Calculated properties

Q: What does r2SCAN give for Zr4CN (Cmmm) (+2% biaxial strain in the (010) plane)?
A: The theoretical band gap is 0.00 eV.

Task: estimate the LDA result for monoclinic MnFePt<sub>4</sub>Ni<sub>4</sub> (P2/m) (remark: not the ground state).
Answer: theoretical band gap 0.00 eV

Task: estimate the LDA result for hexagonal Al<sub>4</sub>SiC<sub>4</sub> (P6<sub>3</sub>mc) (biaxially strained by +0.75% in the (0001) plane).
Answer: theoretical band gap 1.13 eV
Experimentally, unstrained Al4SiC4 (hexagonal wurtzite-type Al4SiC4, P63mc) has a band gap of 2.5 eV (phase modulated spectroscopic ellipsometry).

Q: What does BLYP+D3(BJ) give for Ba2MgS2Br2 (I4/mmm)?
A: The theoretical band gap is 2.41 eV.

Task: estimate the B3LYP result for monoclinic GaAl<sub>2</sub>B<sub>2</sub>N<sub>5</sub> (Cm) (+1.8% shear deformation between [001] and [010]).
Answer: theoretical band gap 4.95 eV

Task: estimate the HSE06 result for rhombohedral B<sub>5</sub>P<sub>3</sub>Sb<sub>2</sub> (R3m).
Answer: theoretical band gap 0.69 eV

Task: estimate the sX-LDA result for trigonal Pb<sub>5</sub>Ge<sub>4</sub>Si<sub>3</sub> (P3m1).
Answer: theoretical band gap 0.00 eV

Q: What does LC-ωPBE give for triclinic ordered Zn<sub>1.5</sub>Hg<sub>0.5</sub>WO<sub>4</sub> (P1) (uniaxial strain ε = -1.2% along [001])?
A: The theoretical band gap is 6.28 eV.

Q: What does HISS give for rhombohedral Au<sub>3</sub>NbSe<sub>3</sub>Te (R3m)?
A: The theoretical band gap is 1.59 eV.

Task: estimate the mBEEF result for tetragonal ordered Ge<sub>0.5</sub>Si<sub>0.5</sub>HfSb (P-4m2).
Answer: theoretical band gap 0.00 eV

Q: What does HSE06 give for orthorhombic ordered GaP<sub>0.5</sub>Sb<sub>0.5</sub> (Pmn2<sub>1</sub>)?
A: The theoretical band gap is 0.60 eV.

Q: What does HISS give for BaSrPt (I4mm) (on the lattice of BaSrCu)?
A: The theoretical band gap is 0.00 eV.